First-principles data

compound	symmetry	case	theory	remark	result	observed
AlTaSe2Te2	-	sheet, -3% uniaxial strain along a shortest lattice vector	DFT-PBE	doubtful	energy relative to the unstrained structure 5.543 meV atom⁻¹	-
Tl2201 (Tl₂Ba₂CuO₆)	Cmce	-	DFT-PBE	-	atomic volume 16.7 Å^3/atom	volume 15.87 Å³/atom (diffraction)